Computed values

Pt3Pd2Ni2 (R3m, #160) by EAM (force field) => elastic constant C44 53.75 GPa
InTe (indium monotelluride) (P-6m2, #187) by PET-OMat-S+D3(BJ) (machine-learned potential) => elastic constant C44 10.56 GPa
TiTaCo3Al3 (R-3m) by MACE-MPA-0 (machine-learned potential) => elastic constant C44 51.60 GPa, Poisson's ratio (Hill average) 0.304, longitudinal speed of sound in a polycrystal 5.473 km/s, transverse speed of sound in a polycrystal 2.904 km/s, elastic Debye temperature 405.2 K
Pb3Ge5 (P3m1, #156) by PET-OMat-S (machine-learned potential) (remark: doubtful: it relaxed to a cell whose proportions differ from the given one's by over 8%) => elastic constant C44 12.63 GPa
Sc3Tl (Pm-3m, #221) by r²SCAN => elastic constant C44 33.85 GPa, Poisson's ratio (Hill average) 0.314, longitudinal speed of sound in a polycrystal 4.056 km/s, transverse speed of sound in a polycrystal 2.110 km/s, elastic Debye temperature 246.7 K
GaInSb2 (P3m1, #156) by PET-OMAD-S (machine-learned potential) => elastic constant C44 18.97 GPa, Poisson's ratio (Hill average) 0.290, Vickers hardness (empirical estimate) 3.227 GPa, longitudinal speed of sound in a polycrystal 3.580 km/s, transverse speed of sound in a polycrystal 1.948 km/s, elastic Debye temperature 204.7 K
body-centered cubic molybdenum by r²SCAN => elastic constant C44 103.5 GPa, Poisson's ratio (Hill average) 0.303, longitudinal speed of sound in a polycrystal 6.577 km/s, transverse speed of sound in a polycrystal 3.496 km/s, elastic Debye temperature 464.4 K; vs experiment: C44 = 110 GPa (single crystal, 293 K, ultrasonic), Poisson's ratio = 0.32, longitudinal speed of sound = 6250 m/s (bcc), transverse speed of sound = 3.35 km/s (polycrystal, 295 K), Debye temperature = 380 K (bcc, 298 K)
PtSn (Pm-3m, #221), on the lattice of CoSn by GGA-PBEsol => elastic constant C44 92.28 GPa, Poisson's ratio (Hill average) 0.453
CoPtSn4 (P4/mmm, #123) by MACE-MPA-0 (machine-learned potential) => elastic constant C44 23.72 GPa, Poisson's ratio (Hill average) 0.345, longitudinal speed of sound in a polycrystal 3.697 km/s, transverse speed of sound in a polycrystal 1.800 km/s, elastic Debye temperature 216.2 K
Li7TaO6 (R3, #146) by PET-OMAD-S (machine-learned potential) => elastic constant C44 77.79 GPa, Poisson's ratio (Hill average) 0.231, longitudinal speed of sound in a polycrystal 6.551 km/s, transverse speed of sound in a polycrystal 3.873 km/s, elastic Debye temperature 610.5 K
L12 LaPd3 (Pm-3m, #221) by GGA-PBE => elastic constant C44 48.63 GPa, Poisson's ratio (Hill average) 0.315, longitudinal speed of sound in a polycrystal 4.120 km/s, transverse speed of sound in a polycrystal 2.140 km/s, elastic Debye temperature 267.6 K
CdS (cadmium sulphide) (P6_3mc, #186), on the lattice of CdSe by MACE-MPA-0 (machine-learned potential) => elastic constant C44 15.52 GPa, Poisson's ratio (Hill average) 0.225, longitudinal speed of sound in a polycrystal 3.456 km/s, transverse speed of sound in a polycrystal 2.059 km/s, elastic Debye temperature 217.6 K; vs experiment: unstrained CdS (P63mc): C44 = 14.89 GPa (quoted from Bolef et al.), Poisson's ratio = 0.38, longitudinal speed of sound = 4.5 km/s (single crystal, 300 K, piezoelectrically active mode), Debye temperature = 215 K (from elastic constants, low-temperature limit, T = 0); unstrained CdS (wurtzite, P63mc): transverse speed of sound = 1.84 km/s
Li2Pd3SSe8 (R-3m, #166) by MACE-MPA-0 (machine-learned potential) => elastic constant C44 6.29 GPa
Fe3CoNi2 (P4/mmm, #123) by SevenNet-0 (machine-learned potential) => elastic constant C44 84.49 GPa, Poisson's ratio (Hill average) 0.338, longitudinal speed of sound in a polycrystal 4.985 km/s, transverse speed of sound in a polycrystal 2.465 km/s, elastic Debye temperature 367.3 K
CuAl2 (copper dialuminide) (Fm-3m, #225), on the lattice of PtAl2 by GGA-PBE => elastic constant C44 52.35 GPa, Drude plasma energy (mean over directions) 7.740 eV, resistivity times mean free path, ρλ (mean over directions) 9.737 10⁻¹⁶ Ω m², Poisson's ratio (Hill average) 0.219, longitudinal speed of sound in a polycrystal 5.721 km/s, transverse speed of sound in a polycrystal 3.434 km/s; vs experiment: unstrained CuAl2 (I4/mcm): Poisson's ratio = 0.34
Fe6PdNi (P4/mmm, #123) by PET-OMat-S (machine-learned potential) (remark: doubtful: it relaxed to a cell whose proportions differ from the given one's by over 8%) => elastic constant C44 96.53 GPa, Poisson's ratio (Hill average) 0.369, longitudinal speed of sound in a polycrystal 4.855 km/s, transverse speed of sound in a polycrystal 2.212 km/s, elastic Debye temperature 322.3 K
TaCo2Al (P4/mmm) by MACE-MPA-0 (machine-learned potential) (remark: doubtful: it relaxed to a cell whose proportions differ from the given one's by over 8%) => elastic constant C44 76.75 GPa, Poisson's ratio (Hill average) 0.350, longitudinal speed of sound in a polycrystal 5.356 km/s, transverse speed of sound in a polycrystal 2.572 km/s, elastic Debye temperature 366.2 K
rock-salt ZrN (Fm-3m) by r²SCAN => elastic constant C44 127.6 GPa, Poisson's ratio (Hill average) 0.248, longitudinal speed of sound in a polycrystal 8.114 km/s, transverse speed of sound in a polycrystal 4.696 km/s, elastic Debye temperature 676.6 K; vs experiment: C44 = 138 GPa (rock salt), Poisson's ratio = 0.25, Debye temperature = 515 K (B1, calorimetric, computed per mole of metal atoms, not per mole of all atoms, low-temperature specific heat)
Al6PAs5 (P3m1) by PET-OMat-S (machine-learned potential) => elastic constant C44 36.26 GPa, Poisson's ratio (Hill average) 0.254, Vickers hardness (empirical estimate) 6.175 GPa, longitudinal speed of sound in a polycrystal 6.040 km/s, transverse speed of sound in a polycrystal 3.467 km/s, elastic Debye temperature 402.7 K
Ge2Zn2SeTe3 (P4/mmm, #123) by PET-OMat-S (machine-learned potential) => elastic constant C44 21.19 GPa
AgCo2 (P-3m1, #164) by PET-OMat-S (machine-learned potential) => elastic constant C44 42.43 GPa, Poisson's ratio (Hill average) 0.324, longitudinal speed of sound in a polycrystal 4.805 km/s, transverse speed of sound in a polycrystal 2.455 km/s, elastic Debye temperature 345.7 K
BeZn3Hg3S7 (R3m, #160) by PET-OMat-S (machine-learned potential) => elastic constant C44 23.37 GPa
Ge3Si3N8 (R-3m, #166) by PET-MAD-S 1.6 (machine-learned potential) => elastic constant C44 189.4 GPa, Poisson's ratio (Hill average) 0.193, Vickers hardness (empirical estimate) 32.59 GPa, longitudinal speed of sound in a polycrystal 10.21 km/s, transverse speed of sound in a polycrystal 6.299 km/s, elastic Debye temperature 993.4 K
fcc platinum by GGA-PBEsol => elastic constant C44 78.34 GPa; vs experiment: C44 = 77 GPa (extrapolated to 0 K)
half-Heusler TiNiSi by GGA-PBEsol => elastic constant C44 109.5 GPa, Poisson's ratio (Hill average) 0.255, longitudinal speed of sound in a polycrystal 7.601 km/s, transverse speed of sound in a polycrystal 4.357 km/s, elastic Debye temperature 597.6 K
SnSi2 (P3m1, #156) by GFN1-xTB (tight binding) => elastic constant C44 25.40 GPa, Poisson's ratio (Hill average) 0.304, Vickers hardness (empirical estimate) 4.567 GPa, longitudinal speed of sound in a polycrystal 5.284 km/s, transverse speed of sound in a polycrystal 2.806 km/s, elastic Debye temperature 318.4 K
MoRu2Ni (P-6m2, #187) by PET-OMat-S (machine-learned potential) => elastic constant C44 96.61 GPa, Poisson's ratio (Hill average) 0.314, longitudinal speed of sound in a polycrystal 5.937 km/s, transverse speed of sound in a polycrystal 3.095 km/s, elastic Debye temperature 431.3 K
In2AlN3 (P3m1, #156) by PET-OMAD-S (machine-learned potential) => elastic constant C44 50.30 GPa, Poisson's ratio (Hill average) 0.320, Vickers hardness (empirical estimate) 9.126 GPa, longitudinal speed of sound in a polycrystal 6.175 km/s, transverse speed of sound in a polycrystal 3.175 km/s, elastic Debye temperature 441.5 K
Zn2STe (P3m1, #156) by Stillinger-Weber (force field) => elastic constant C44 28.07 GPa, Poisson's ratio (Hill average) 0.330, longitudinal speed of sound in a polycrystal 5.376 km/s, transverse speed of sound in a polycrystal 2.708 km/s, elastic Debye temperature 312.2 K
V2WTa2C5 (R-3m, #166) by MACE-MPA-0 (machine-learned potential) => elastic constant C44 207.6 GPa, Poisson's ratio (Hill average) 0.289, longitudinal speed of sound in a polycrystal 7.035 km/s, transverse speed of sound in a polycrystal 3.829 km/s, elastic Debye temperature 586.8 K
YHg (Pm-3m, #221) by GGA-PBEsol => elastic constant C44 39.73 GPa, Poisson's ratio (Hill average) 0.330, longitudinal speed of sound in a polycrystal 3.392 km/s, transverse speed of sound in a polycrystal 1.708 km/s, elastic Debye temperature 196.0 K
V4P2O (P-6m2, #187) by PET-OMat-S (machine-learned potential) => elastic constant C44 62.97 GPa